Al₃Co (P4/mmm) | AM05 (remark: without LO-TO splitting) | highest phonon wavenumber at q = 0 (without LO–TO splitting): 325 cm-1
Nb2CSi (P63/mmc) | HSE12 (remark: without LO-TO splitting) | highest phonon wavenumber at q = 0 (without LO–TO splitting): 640 cm-1
In₂ScYN₄ (Pmm2) | PET-OMat-S+D3(BJ) (machine-learned potential) (remark: without LO-TO splitting) | highest phonon wavenumber at q = 0 (without LO–TO splitting): 573 cm-1
Cu7Si (Fm-3m), +0.5% uniaxial strain along [110] | DFT-PBEsol (remark: without LO-TO splitting) | highest phonon wavenumber at q = 0 (without LO–TO splitting): 288 cm-1
In₂MgBaGe (Imm2) | DFT-PBEsol (remark: without LO-TO splitting) | highest phonon wavenumber at q = 0 (without LO–TO splitting): 215 cm-1
CuAlCOCl4 (P-1), +1% uniaxial strain along [100] | PET-OMat-S+D3(BJ) (machine-learned potential) (remark: without LO-TO splitting) | highest phonon wavenumber at q = 0 (without LO–TO splitting): 2124 cm-1
GeInF₅ (C2/c), fixed GeBiF₅ cell | DFT-r2SCAN (remark: without LO-TO splitting) | highest phonon wavenumber at q = 0 (without LO–TO splitting): 509 cm-1
InAg₂LaO₄ (P-3m1) | DFT-HSE06 (remark: without LO-TO splitting) | highest phonon wavenumber at q = 0 (without LO–TO splitting): 630 cm-1
HgGeSb₂ (R-3m) | DFT-HSE06 (remark: without LO-TO splitting) | highest phonon wavenumber at q = 0 (without LO–TO splitting): 132 cm-1
metacinnabar (HgS), +1% uniaxial deformation along [001] | PBEsol+D3 (remark: doubtful: the differences between the cells may be largely numerical noise or rounding; without LO-TO splitting) | highest phonon wavenumber at q = 0 (without LO–TO splitting): 221 cm-1; vs experiment: HgS (F-43m): highest zone-centre phonon = 177 cm⁻¹ (film, optical spectra)
Bi₄Sr₃BaCs₄ (I-42m), biaxial ε_∥ = +1.6%, (001) plane | DFT-HSE06 (remark: without LO-TO splitting) | highest phonon wavenumber at q = 0 (without LO–TO splitting): 130 cm-1
CH₄ (C2/c), at 2 GPa | r²SCAN+D3(BJ) (remark: without LO-TO splitting) | highest phonon wavenumber at q = 0 (without LO–TO splitting): 3194 cm-1
Al₂BiLaO₆ (R3) | DFT-r2SCAN (remark: without LO-TO splitting) | highest phonon wavenumber at q = 0 (without LO–TO splitting): 752 cm-1
In₂FeZr₆ (P-62m) | SevenNet-l3i5 (machine-learned potential) (remark: without LO-TO splitting) | highest phonon wavenumber at q = 0 (without LO–TO splitting): 180 cm-1
A15 GaV₃ | MACE-MPA-0 (machine-learned potential) (remark: without LO-TO splitting) | highest phonon wavenumber at q = 0 (without LO–TO splitting): 127 cm-1
Y₃LaCa₃O₉ (R3) | DFT-r2SCAN (remark: without LO-TO splitting) | highest phonon wavenumber at q = 0 (without LO–TO splitting): 611 cm-1
D022 Ni₃Nb, +1% uniaxial deformation along [110] | DFT-PBEsol (remark: without LO-TO splitting) | highest phonon wavenumber at q = 0 (without LO–TO splitting): 248 cm-1
InCuPtTi (F-43m) | PET-OMat-S (machine-learned potential) (remark: without LO-TO splitting) | highest phonon wavenumber at q = 0 (without LO–TO splitting): 191 cm-1
MnP-type WP (Pnma), biaxial ε_∥ = -1%, (010) plane | DFT-r2SCAN (remark: without LO-TO splitting) | highest phonon wavenumber at q = 0 (without LO–TO splitting): 438 cm-1
Cu₃ScMg₂ (P4/mmm), fixed Mg₂ScPd₃ cell | SG4 (remark: without LO-TO splitting) | highest phonon wavenumber at q = 0 (without LO–TO splitting): 271 cm-1
TaLi₇O₆ (R3), +1.2% uniaxial deformation along [0001] | DFT-PBEsol (remark: without LO-TO splitting) | highest phonon wavenumber at q = 0 (without LO–TO splitting): 737 cm-1
La3Y3Bi3Te2Se (Cm), at 3 GPa | PET-MAD-S 1.6 (machine-learned potential) (remark: without LO-TO splitting) | highest phonon wavenumber at q = 0 (without LO–TO splitting): 160 cm-1
TaK₃SeTe₃ (R3m), +1.6% uniaxial deformation along [1-100] | DFT-PBEsol (remark: without LO-TO splitting) | highest phonon wavenumber at q = 0 (without LO–TO splitting): 278 cm-1
NOClF₄ (I4cm), at 3 GPa | PET-OMAD-S+D3(BJ) (machine-learned potential) (remark: without LO-TO splitting) | highest phonon wavenumber at q = 0 (without LO–TO splitting): 2229 cm-1